According to PET-OMat-S+D3(BJ) (machine-learned potential), Ag1 Cu1 N4 P2 [P222_1, no. 17] ((2,2) superlattice) has a volume of 10 Å³/atom.

According to r2SCAN, V2AlC MAX phase [P6_3/mmc, no. 194] has a volume of 12 Å³/atom.

According to PET-OMat-S (machine-learned potential), Cd1 Mg1 Mo6 [P-4m2, no. 115] ((2,2) superlattice) has a volume of 16 Å³/atom.

In the lab, ZnS (P63mc) shows a volume of 19.81 Å³/atom (4-layer polytype, diffraction). At the Stillinger-Weber (force field) level, 4H-ZnS [P6_3mc, no. 186] shows a volume of 20 Å³/atom.